Computed values

Calculations on hexagonal Mn₄AuGeN₂ (space group P-6m2) with r2SCAN meta-GGA yield an average volume per atom of 12.6 A^3/atom.

With r²SCAN+rVV10, we obtain for monoclinic Dy₂Sb₅ (space group P2₁/m) an average volume per atom of 28.0 A^3/atom.

Calculations on orthorhombic Ca₂Pd₆BAs (space group Pmmn) with r2SCAN meta-GGA yield an average volume per atom of 17.6 A^3/atom.

Calculations on monoclinic C₆H₂Br₂ClF (space group P2₁/c) with r²SCAN+rVV10 yield an average volume per atom of 15.1 A^3/atom. Experimentally, C6H2Br2ClF (P21/c) has a volume of 15.79 Å³/atom (173 K, diffraction).

With r2SCAN meta-GGA, we obtain for orthorhombic Sr₃Pt₃Ga₂ (space group Pnma) an average volume per atom of 23.9 A^3/atom.

Calculations on triclinic Dy(IO₃)₃·2H₂O (space group P-1) with r²SCAN+rVV10 yield an average volume per atom of 12.3 A^3/atom. In the lab, Dy(IO3)3·2H2O (P-1) shows a volume of 13.26 Å³/atom (293 K, diffraction).

Calculations on orthorhombic ordered Ba₁.₅Ca₀.₅Si (space group Ibam) with r2SCAN meta-GGA yield an average volume per atom of 37.5 A^3/atom.

With r2SCAN meta-GGA, we obtain for Y2Co (space group C2/m) an average volume per atom of 25.4 A^3/atom.

Calculations on trigonal SrAlSnH (space group P3m1) with r2SCAN meta-GGA yield an average volume per atom of 22.4 A^3/atom.

With r2SCAN meta-GGA, we obtain for Mg8Pd2In3 (space group Cmmm) an average volume per atom of 22.0 A^3/atom.

Calculations on orthorhombic ScMgCu₁₀ (space group Pmmm) with r2SCAN meta-GGA yield an average volume per atom of 13.6 A^3/atom.

Calculations on tetragonal HfZrIr₄Zn₂ (space group P4/mmm) with r2SCAN meta-GGA yield an average volume per atom of 15.5 A^3/atom.

With r²SCAN+rVV10, we obtain for C4H8Cl3MoO2 (space group P-1) an average volume per atom of 11.7 A^3/atom. Experiment gives it a volume of 12.09 Å³/atom (100 K, diffraction).

With r²SCAN+rVV10, we obtain for tetragonal LaSnTe (space group P4/nmm) an average volume per atom of 31.4 A^3/atom.

Calculations on rhombohedral TlAsTe₂ (space group R3m) with r²SCAN+rVV10 yield an average volume per atom of 30.4 A^3/atom.

Calculations on triclinic Zn₃Ta₁₄S₂₄ (space group P1) with r2SCAN meta-GGA yield an average volume per atom of 18.2 A^3/atom.

With r2SCAN meta-GGA, we obtain for Sc2HfAuN (space group P4/mmm) an average volume per atom of 16.7 A^3/atom.

With r2SCAN meta-GGA, we obtain for orthorhombic LaY₄P₅ (space group Immm) an average volume per atom of 24.0 A^3/atom.

Calculations on orthorhombic Sc₂CoNiGa (space group Imm2) with r2SCAN meta-GGA yield an average volume per atom of 15.6 A^3/atom.

Calculations on orthorhombic PrCo₂In (space group Pmma) with r2SCAN meta-GGA yield an average volume per atom of 19.7 A^3/atom.

Calculations on tetragonal TlAgAu₂F₈ (space group I-4) with r2SCAN meta-GGA yield an average volume per atom of 15.5 A^3/atom.

With r²SCAN+rVV10, we obtain for triclinic C₁₁H₈Cl₂N₂OS (space group P-1) an average volume per atom of 11.4 A^3/atom.

With r2SCAN meta-GGA, we obtain for Mg4NiPt3 (space group I4/mmm) an average volume per atom of 15.1 A^3/atom.

Calculations on monoclinic La₈CuAg₂ (space group C2/m) with r2SCAN meta-GGA yield an average volume per atom of 30.9 A^3/atom.

Calculations on Ca2YPt4Ga3 (space group P-4m2) with r2SCAN meta-GGA yield an average volume per atom of 20.1 A^3/atom.

With r2SCAN meta-GGA, we obtain for tetragonal Zr₄CoAl (space group P4/mcc) an average volume per atom of 19.8 A^3/atom.

With r2SCAN meta-GGA, we obtain for trigonal LiURuO₆ (space group P-31c) an average volume per atom of 11.4 A^3/atom.

Calculations on tetragonal Ba₂Au₄Ge₃Sb (space group P-4m2) with r2SCAN meta-GGA yield an average volume per atom of 23.8 A^3/atom.

Calculations on monoclinic C₁₂H₈CoN₄ (space group C2/c) with r²SCAN+rVV10 yield an average volume per atom of 10.3 A^3/atom.

With r²SCAN+rVV10, we obtain for monoclinic C₁₆H₁₄N₃O₄Re (space group P2₁) an average volume per atom of 10.6 A^3/atom.

With r²SCAN+rVV10, we obtain for K2ReI2Br4 (space group C2/m) an average volume per atom of 33.4 A^3/atom.

Calculations on ScZrNiIr (space group F-43m) with r2SCAN meta-GGA yield an average volume per atom of 16.7 A^3/atom.